Simulation summary

1. AlN: AM05 formation energy from the elements -1.4 eV per atom [experimental value: formation enthalpy -318 kJ/mol, or -1.648 eV/atom (hexagonal, 298 K)]
2. Sc2Al (#194): revPBE+D3 net magnetic moment μ 0.0 Bohr magnetons per atom
3. Sm2Mn3Sb4S12 (#12), geometry optimized with r2SCAN: PBEsol with its own U and V (remark: 4f moments left out) spin magnetic moment μ_S on the manganese atom 4.38 μ_B
4. YbP (Fm-3m): r2SCAN+D4 formation energy from the elements -1.5 eV per atom
5. pyrochlore Y2Ti2O7 (Fd-3m): revPBE+D3 formation energy from the elements -3.3 eV per atom [experimental value: formation enthalpy -3874 kJ/mol (298 K)]
6. La2MgTiO6 (P21/c): r2SCAN+D4 volume per atom 12 Å³/atom [experimental value: volume 12.10 Å³/atom (diffraction)]
7. η-carbide-type Ti4Ni2O: r2SCAN+D3 net magnetic moment μ 0.4 Bohr magnetons per atom
8. CrC6O6 (Pnma): MS2 volume per atom 17 Å³/atom [experimental value: volume 14.88 Å³/atom (11 K, diffraction)]